First-principles data

monoclinic Ge2SbTe4(1 1 0) surface (No. 12), 3.9 Å film by PBEsol → specific surface energy 0.27 J m-2
tetragonal CuAg2SbSe4(1 0 0) surface (No. 121), 8.6 Å film by HISS (remark: doubtful: it includes the strain energy of another functional's geometry) → specific surface energy 0.60 J m-2
monoclinic HgAg2GeS2Se2 (No. 5), Al on the Hg site (Al(Hg)), 1 in 4 by HSE06 → computed largest energy gap near the Fermi level 0.588 eV, computed energy of the lowest unoccupied state relative to the highest occupied state 0.000 eV
tetragonal CoCr2(0 0 1) surface (No. 139), 11.1 Å film by PBEsol → computed band gap 0.00 eV
tetragonal GaMnGe (No. 129) by r2SCAN+rVV10 → near-Fermi-level density of states (DOS, window half-width ≈ 0.4 eV) 0.455 states/eV per atom, spin polarization ratio near the Fermi energy -21.08 %, maximum spin magnetic moment on a single atom 3.365 μB [expt.: ordered moment 1.66 μB (Cu2Sb type, for Mn, M(I) site)]
rhombohedral ordered Hf0.5Ti0.5N(11-20) surface (No. 166), 6.2 Å film by PBEsol → WF 3.26 eV
NbWPd2Si2 (P21/m), (010) surface, 7.4 Å film by TM → WF 4.56 eV
tetragonal CoLaPO (No. 129) by HSE06 → near-Fermi-level density of states (DOS, window half-width ≈ 0.2 eV) 0.163 states/eV per atom, spin polarization ratio near the Fermi energy 34.82 %, maximum spin magnetic moment on a single atom 0.748 μB [expt.: ordered moment 0.295 μB (powder, for Co, dc magnetisation in the ferromagnetic phase)]
tetragonal Al5Co4Rh (No. 123) by HSE06 (remark: doubtful: it includes the strain energy of another functional's geometry) → ΔHf -0.62 eV atom⁻¹
hexagonal Sn3Sc5 (No. 193), Bi on the Sn site (Bi(Sn)), 1 in 12 by r²SCAN → substitution energy 0.08 eV
monoclinic Ni5Pd2Pt2(1 0 0) surface (No. 12), 5.2 Å film by HSE06 (remark: doubtful: it includes the strain energy of another functional's geometry) → specific surface energy 1.78 J m-2
tetragonal In2Ba4O(0 0 1) surface (No. 141), 15.2 Å film by HSE06 (remark: doubtful: it includes the strain energy of another functional's geometry) → specific surface energy 0.54 J m-2
WC-type NbN (No. 187), As on the Nb site (As(Nb)), 1 in 18 by BEEF-vdW → substitution energy 4.81 eV
rhombohedral SrGeF6 (No. 148), neutral F self-interstitial (F(i)), 32-atom cell by r²SCAN → net spin magnetisation per cell 1 μB, maximum spin magnetic moment on a single atom 0.675 μB
cubic Sn3La4 (No. 220), Sb on the Sn site (Sb(Sn)), 1 in 12 by BEEF-vdW (remark: doubtful: it includes the strain energy of another functional's geometry) → substitution energy -0.85 eV
monoclinic Al2NP(0 1 0) surface (No. 8), 6.9 Å film by HISS → ionization potential 6.22 eV